Calculated properties

PBE predicts that In2GaAs3 (P63mc) (+1% biaxial strain in the (0001) plane) has an atomic volume of 28.1 Å3/atom.
r²SCAN+D4 predicts that cubic Si₃N₄ (remark: doubtful: it includes the strain energy of another functional's geometry) has a total energy with respect to the P63/m structure of 143.9 meV/atom.
PBEsol predicts that MnFe₂ (C2/m) (-2.4% biaxial strain in the (010) plane, other dimensions held) has a net magnetic moment μ of 0.00 μB per atom.
In the lab, RhFe (Pm-3m) shows a volume of 13.41 Å³/atom (diffraction). PBEsol predicts that CsCl-type RhFe has an atomic volume of 13.0 Å3/atom.
r2SCAN predicts that a two-dimensional structure of TiPbSe₂Te₂ (remark: doubtful) has an electron work function of 5.42 eV.
PBE predicts that ScGaN2 (P3m1) (+5.4% shear strain between [11-20] and [0001]) has a reciprocal of the direction-averaged inverse hole effective mass of 0.991 m_0.
LDA predicts that a two-dimensional structure of MoSeTe (remark: doubtful) has an IP of 5.08 eV.
PET-OMAD-S (machine-learned potential) gives Hf₂ZrO₆ (P-3m1) an atomic volume of 10.7 Å3/atom.